Simulation summary

In2SbAl2As5 (R3m) by GGA-PBEsol → formation enthalpy -0.11 eV/atom
ZrBaO2F2 (R3m, No. 160) by GGA-PBE → formation enthalpy -3.38 eV/atom
wurtzite SiGe by PET-OMAD-S (machine-learned potential) → formation enthalpy 0.02 eV/atom
AlGaIn2Se6 (Cm, No. 8) by GGA-PBEsol → formation enthalpy -0.56 eV/atom
AsMn2SbO6 (R3m) by GGA-PBE → formation enthalpy -1.40 eV/atom
PbSiPAs (R3m, No. 160) by rev-vdW-DF2 → formation enthalpy 0.05 eV/atom
Rb2SCl3I3 (R3m, No. 160) by GGA-PBE (remark: doubtful: it includes the strain energy of another functional's geometry) → formation enthalpy -1.15 eV/atom
BiAuH4 (Cmmm, No. 65) by rev-vdW-DF2 → formation enthalpy 0.48 eV/atom
Mo2Se3Te (P3m1) by PET-OMat-S (machine-learned potential) (remark: doubtful: it includes the strain energy of another functional's geometry) → formation enthalpy -0.53 eV/atom
SnGe3Se4 (Cmmm) by GGA-PBEsol (remark: doubtful: it includes the strain energy of another functional's geometry) → formation enthalpy -0.27 eV/atom
ZrCrN2 (P4/mmm, No. 123) by MS2 (remark: doubtful: it includes the strain energy of another functional's geometry) → formation enthalpy -1.22 eV/atom
Ge3Si5 (Pmm2, No. 25) by GGA-PBEsol → formation enthalpy 0.01 eV/atom
SnSiO4 (C2) by GGA-PBE (remark: doubtful) → formation enthalpy -1.98 eV/atom
TiKOS (Pmm2, No. 25) by LAK (remark: doubtful: it includes the strain energy of another functional's geometry) → formation enthalpy -1.96 eV/atom
Ga4PBi2Sb (I-42m) by GGA-PBEsol → formation enthalpy -0.06 eV/atom
TiHfIn2Si2 (P-3m1, No. 164) by SevenNet-0 (machine-learned potential) → formation enthalpy -0.01 eV/atom
SnHfPb2O6 (P4/mmm, No. 123) by GGA-PBEsol → formation enthalpy -1.99 eV/atom
Mo3WN4 (P-3m1, No. 164) by GGA-PBEsol (remark: doubtful: it includes the strain energy of another functional's geometry) → formation enthalpy -0.60 eV/atom
InGaAsSb (R3m) by MACE-MPA-0 (machine-learned potential) → formation enthalpy -0.21 eV/atom
Ti2HfO6 (C2, No. 5) by r²SCAN (remark: doubtful: it includes the strain energy of another functional's geometry) → formation enthalpy -3.30 eV/atom
InSc4N5 (I4/m, No. 87) by optB88-vdW (remark: doubtful: it includes the strain energy of another functional's geometry) → formation enthalpy -1.76 eV/atom
roquesite (copper indium sulfide) by PET-MAD-S 1.6 (machine-learned potential) → formation enthalpy -0.66 eV/atom [experiment: formation enthalpy = -221.7 kJ/mol]
Al3GaN4 (P3m1, No. 156) by PET-MAD-S 1.6 (machine-learned potential) → formation enthalpy -1.40 eV/atom
Li4SiO4 (Cmcm) by r2SCAN+D3(BJ) (remark: doubtful: it includes the strain energy of another functional's geometry) → formation enthalpy -2.63 eV/atom [experiment: Li4SiO4 (P21/m): formation enthalpy = -543.2 kcal/mol (single crystal, 298 K)]
Bi2Sr2Se5 (P-3m1, No. 164) by LDA → formation enthalpy -1.12 eV/atom
Pt3NaC (P6/mmm, No. 191) by GGA-PBE → formation enthalpy 0.03 eV/atom
Pb2HfTiO6 (I4mm) by r²SCAN → formation enthalpy -2.64 eV/atom
Nb2CN (Imma, No. 74) by r²SCAN → formation enthalpy -0.97 eV/atom
TaP (P-6m2) by GGA-PBE → formation enthalpy -0.96 eV/atom
hafnium silicate (Imm2, No. 44) by GGA-PBEsol → formation enthalpy -2.97 eV/atom [experiment: HfSiO4 (hafnon (zircon structure), I41/amd): formation enthalpy = -2050.6 kJ/mol, or -3.5422 eV/atom (298 K, drop solution calorimetry)]
CuPtZr2 (P4/mmm, No. 123) by r²SCAN (remark: doubtful: it includes the strain energy of another functional's geometry) → formation enthalpy -0.58 eV/atom
AgLiF2 (R-3m, No. 166) by r²SCAN (remark: doubtful: it includes the strain energy of another functional's geometry) → formation enthalpy -2.13 eV/atom